DFT results

crystal  space group  system  theory  remark  result  measured
Ca3Zn2Ga  P-3m1  -0.5% biaxial strain in the (10-10) plane  MACE-MPA-0 (machine-learned potential)  -  energy difference ΔE with respect to the unstrained lattice 0.281 meV/atom; average in-plane stress (tensile positive) -0.363 GPa  -
BaSb  Fm-3m  -  HSE  -  calculated band gap 0.00 eV  -
stishovite (SiO2)  -  -  HSE  -  calculated minimum direct energy gap 7.553 eV  optical gap = 8.75 eV (single crystal, 290 K, optical absorption threshold)
Al4CO4  Cmc21  +1% biaxial strain in the (001) plane  evGW0@PBEsol  -  calculated band gap 5.98 eV  -
tetragonal Sc4ZrN5  I4/m, #87  -  PET-OMAD-S (machine-learned potential)  -  ΔHf -2.11 eV atom⁻¹  -
tetragonal ZrIrAs  P4/nmm, #129  -  RPA@r²SCAN  -  energy relative to the F-43m ordering 471.5 meV/atom  -
hexagonal MoSe2  P-6m2, #187  -  GGA-PBEsol  -  reciprocal of the direction-averaged inverse hole effective mass 1.176 m₀  MoSe2 (phase not stated): hole mass = 0.67 m_e (monolayer, spin-resolved, lighter of two spin-split valence bands)
Au8Ag2InGa  C2/m  C2/m order  HISS  -  near-Fermi-level density of states (DOS, window half-width ≈ 0.4 eV) 0.235 states/eV per atom  -
monoclinic CoPt2Ni8  C2/m, #12  -  r²SCAN  -  ΔHf -0.05 eV atom⁻¹  -
rhombohedral ZnAlPSe  R3m, #160  -  r²SCAN+SOC  -  volume per atom 21.5 Å³ per atom  -
BaZnHgGa2  Imm2  -  GGA-PBEsol  without LO-TO splitting  top zone-centre optical mode 179 cm-1  -
trigonal TaNb2MoCo8  P3m1, #156  -  PBEsol+DMFT  -  largest local d moment surviving at long times in the paramagnet 0.337 μ_B; max. d-shell μ_inst 1.796 μ_B; quasiparticle mass enhancement 1.412  -
Ge3Si4C3  R3m  at 3 GPa  r²SCAN  -  calculated band gap 0.00 eV  -
monoclinic LaMnO3  C2/m, #12  -  GGA-PBEsol  not the ground state  ΔHf -2.66 eV atom⁻¹  LaMnO3 (Pnma): formation enthalpy = -1425 kJ/mol, or -2.954 eV/atom (298.15 K, experimental standard enthalpy)
monoclinic C3H9ClSi  P21/m, #11  +1% (100) biaxial strain  r²SCAN+D3(BJ)  -  volume per atom 11.0 Å³ per atom  unstrained C3H9ClSi (P21/m): volume = 11.72 Å³/atom (157 K, diffraction)
rhombohedral Hg4Zn3Se2Te5  R3m, #160  -  PET-OMat-S (machine-learned potential)  -  stiffness matrix element C44 14.59 GPa; νH 0.317; isotropic aggregate VP 3.003 km s⁻¹; speed of sound (shear waves, polycrystal) 1.556 km s⁻¹; Debye temperature from elastic wave velocities 163.3 K  -